Simulation summary

Co$_{17}$Hf$_{2}$ (R$\bar{3}$m) / r2SCAN / formation energy per atom -0.1 eV/atom
CsCl-type AgMg / r2SCAN / formation energy per atom -0.2 eV/atom; vs measured: formation enthalpy = -9.2 kcal/mol, or -0.199 eV/atom (298 K)
B$_{2}$CN$_{2}$ (R3m) / r2SCAN / formation energy per atom -0.9 eV/atom
CrF$_{7}$Zn (Imma) / r²SCAN+U / formation energy per atom -2.4 eV/atom
zinc-blende InSb (F-43m) / r2SCAN / formation energy per atom -0.3 eV/atom; vs measured: formation enthalpy = -30.5 kJ/mol (cubic, 298 K)
Ga$_{4}$O$_{9}$Sr$_{3}$ (P$\bar{1}$) / r2SCAN / formation energy per atom -2.5 eV/atom
CoRuSe$_{4}$ (P2$_{1}$/c) / r2SCAN / formation energy per atom -0.4 eV/atom
AgAuBi$_{2}$S$_{4}$ (C2/c) / r²SCAN+rVV10 / formation energy per atom -0.3 eV/atom
GdI$_{2}$O$_{4}$Re (C222$_{1}$) / r2SCAN / formation energy per atom -2.0 eV/atom
RbLiZrF6 (P4/nmm) / r2SCAN / formation energy per atom -3.7 eV/atom
nitratine (NaNO3) (R-3c) / r²SCAN0 / formation energy per atom -1.0 eV/atom; vs measured: formation enthalpy = -470 kJ/mol, or -0.97 eV per atom (at 298 K, from a table of selected values)
Be$_{3}$N$_{2}$ (P$\bar{4}$m2) / r²SCAN+rVV10 / formation energy per atom -1.1 eV/atom; vs measured: Be3N2 (α, Ia-3): formation enthalpy = -588.3 kJ/mol (single crystal, 298.15 K, reaction calorimetry)
Ca3InTeI5 (R3m) / optB86b-vdW / formation energy per atom -1.4 eV/atom
CsFeSe$_{2}$ (C2/c) / r²SCAN+rVV10 / formation energy per atom -1.0 eV/atom
TiVO4 (Cmmm) / r2SCAN / formation energy per atom -2.9 eV/atom
Ag2GeS3 (Cc) / r2SCAN / formation energy per atom -0.3 eV/atom; vs measured: Ag2GeS3 (Cmc21): formation enthalpy = -198 kJ/mol (298 K, EMF)
Cs$_{2}$O$_{2}$Rh (Immm) / r2SCAN / formation energy per atom -1.0 eV/atom
AgCsHgSe$_{2}$ (Cmme) / r2SCAN / formation energy per atom -0.6 eV/atom
LaRh2Ga2 (P4/nmm) / r²SCAN+rVV10 / formation energy per atom -0.9 eV/atom
FFeO (Pmn2$_{1}$) / PBE / formation energy per atom -1.5 eV/atom
CrF$_{4}$MoO$_{4}$ (Amm2) / r²SCAN+rVV10 / formation energy per atom -2.2 eV/atom
EuO$_{4}$S (I4$_{1}$/a) / r2SCAN / formation energy per atom -2.3 eV/atom
CrCsF$_{5}$Sr (I4/mmm) / r²SCAN+U+rVV10 / formation energy per atom -3.3 eV/atom
beta-As$_{2}$Cu$_{2}$O$_{7}$ / PBEsol / formation energy per atom -0.9 eV/atom
BHO$_{2}$ (P2$_{1}$2$_{1}$2$_{1}$) / PBE / formation energy per atom -1.8 eV/atom; vs measured: BHO2 (phase not stated): formation enthalpy = -789 kJ/mol (298 K)
TlScTe2 (R-3m) / r²SCAN+rVV10 / formation energy per atom -1.1 eV/atom
CdIrLi$_{4}$O$_{6}$ (C2) / r2SCAN / formation energy per atom -1.6 eV/atom
O$_{19}$Ta$_{6}$Th$_{2}$ (P6$_{3}$/m), no spin / r2SCAN / formation energy per atom -3.3 eV/atom
Ce$_{3}$N$_{3}$Ni$_{2}$Si$_{2}$ (I4/mmm) / r2SCAN / formation energy per atom -1.3 eV/atom
B$_{2}$Rh$_{3}$Sc (P6/mmm) / r2SCAN / formation energy per atom -0.7 eV/atom
K3VO4 (P-1) / r2SCAN / formation energy per atom -2.4 eV/atom
RhSc$_{4}$ (P2$_{1}$/c), no spin / PBE / formation energy per atom -0.4 eV/atom